Calculated properties

r²SCAN run on CaPb2O5 (space group P-1) finished: volume per atom = 14.8 A^3/atom
PBEsol+DMFT run on Ca2CuO3 (space group Immm, No. 71) finished: maximum long-time d-shell magnetic moment in the paramagnetic phase = 0.754 Bohr magnetons, largest equal-time local magnetic moment of any d shell = 0.907 Bohr magnetons
r²SCAN run on AuGaTe3(010) slab (space group P-1, No. 2), 6.4 Å thin film finished: valence band maximum below the vacuum level = 4.57 eV
PBEsol+DMFT run on γ-Nb4N3 (space group I4/mmm) finished: maximum long-time d-shell magnetic moment in the paramagnetic phase = 0.088 Bohr magnetons, largest equal-time local magnetic moment of any d shell = 1.631 Bohr magnetons
GGA-PBEsol run on Ga5InP6 (space group P-4m2, No. 115), neutral gallium vacancy (site 1 of 3), supercell of 24 atoms finished: computed widest band gap in the vicinity of the Fermi level = 1.146 eV, computed energy separation between the highest filled and lowest empty states = 0.000 eV
GGA-PBEsol run on Cl6CsInMn (space group P312, No. 149) finished: formation energy = -1.38 eV atom⁻¹
PET-OMat-S (machine-learned potential) run on Co12Cu3Pd (space group P-6m2) finished: volume per atom = 11.3 A^3/atom
HSE run on Ru3Ti5 (space group P4/mmm, No. 123) finished: DOS near E_F (about ±0.2 eV) = 0.521 states/eV per atom
GGA-PBEsol run on CoPd3Ni3 (space group R3m) (remark: without LO-TO splitting) finished: highest optical phonon frequency at Γ = 293 cm^-1
r2SCAN+rVV10 run on O4TaV (space group C2/m, No. 12), neutral antisite tantalum on the vanadium sublattice, supercell of 36 atoms finished: net magnetic moment of the simulation cell (spin only) = 12 Bohr magnetons, largest single-site spin moment (m_max) = 1.884 Bohr magnetons
HISS run on AuNb2V(110) slab (space group P4/mmm, No. 123), 9.1 Å thin film finished: vacuum work function = 4.23 eV
r²SCAN run on MgNb2Rh3 (space group P4/mmm), (110) surface, 6.2 Å film finished: vacuum work function = 4.50 eV
r²SCAN run on CaMg8Rh4 (space group C2/m, No. 12), neutral magnesium vacancy (next to 6 Mg and 4 Rh), 26-atom supercell, referenced to the pure elements finished: formation energy = 1.84 eV
HSE run on AlNb6Pt (space group Pm-3, No. 200), tin substituting for aluminum, substitution level 1/4 finished: DOS near E_F (about ±0.4 eV) = 0.920 states/eV per atom
r2SCAN+D3(BJ) run on As8Ga9N (space group P31m, No. 157), neutral native arsenic interstitial, 36-atom supercell, referenced to the pure elements (remark: doubtful: it includes the strain energy of another functional's geometry) finished: formation energy = 1.99 eV
r²SCAN run on Ca2PdPt8Sr (space group C2/m, No. 12), neutral antisite palladium on the platinum sublattice (7-fold site), supercell of 36 atoms finished: mean outward displacement of first-shell atoms from the defect site = 0.008 Å, largest displacement of a host atom = 0.026 Å
r²SCAN run on V4N3 (space group I4/mmm) finished: DOS near E_F (about ±0.4 eV) = 0.607 states/eV per atom
rev-vdW-DF2 run on CsHgTlCl6 (space group P312), (11-20) surface, 3.4 Å film finished: valence band maximum below the vacuum level = 7.38 eV
GGA-PBEsol run on LiO6ScSi2(001) slab (space group C2/c, No. 15), 7.5 Å thin film finished: electron affinity = 3.63 eV
r²SCAN run on InSnZr (space group Cmcm, No. 63) finished: DOS near E_F (about ±0.2 eV) = 0.480 states/eV per atom
r²SCAN run on La2Ir3CuP4 (space group P-4m2), neutral Cu-on-La antisite, 30-atom cell finished: DOS near E_F (about ±0.4 eV) = 0.388 states/eV per atom
PET-OMat-S (machine-learned potential) run on BiIn9Sn2 (space group P4/mmm, No. 123), neutral native indium interstitial, 24-atom supercell, referenced to the pure elements finished: formation energy = 0.85 eV
GAM run on Fe5NiPt4 (space group Pmmm, No. 47) finished: net magnetic moment μ = 1.75 μB per atom
r2SCAN-L run on monoclinic LaO4V finished: computed widest band gap in the vicinity of the Fermi level = 3.733 eV, computed energy separation between the highest filled and lowest empty states = 3.733 eV; vs experimental value: band gap = 3.5 eV (monoclinic monazite, powder)
HSE12 run on V2WFe (space group Fm-3m), (110) surface, 8.3 Å film finished: computed E_gap = 0.00 eV
AM05 run on InAl5As6 (space group P1), neutral Al-on-As antisite (site 3 of 3), 36-atom cell (remark: doubtful: the moment doesn't fit the electron count, so bands are partly filled on this k-mesh) finished: net magnetic moment of the simulation cell (spin only) = 1.356 Bohr magnetons, largest single-site spin moment (m_max) = 0.379 Bohr magnetons
rVV10 run on Mo2Se6Ti (space group P3m1, No. 156), antimony substituting for selenium (site 6 of 6), substitution level 1/24 finished: DOS near E_F (about ±0.4 eV) = 0.389 states/eV per atom
optB88-vdW run on Ba6Ga2O (space group P21/c, No. 14), cesium substituting for barium (site 1 of 3), substitution level 1/24 (remark: doubtful: it includes the strain energy of another functional's geometry) finished: ΔE_sub = 0.85 eV
r2SCAN+SOC run on Si2Ti (space group P3212, No. 153), silver substituting for titanium, substitution level 1/9 finished: DOS near E_F (about ±0.4 eV) = 0.350 states/eV per atom
HSE run on Hf2Ta3VC6 (space group C2/m) finished: computed E_gap = 0.00 eV
TPSS run on ClSSc (space group Pmmn, No. 59), two-dimensional crystal, 3-layer stack finished: m_h* (harmonic average over directions) = 0.455 m_e
HSE run on CaCoO5Te(010) slab (space group C2/c, No. 15), 9.2 Å thin film finished: surface energy = 1.71 J m-2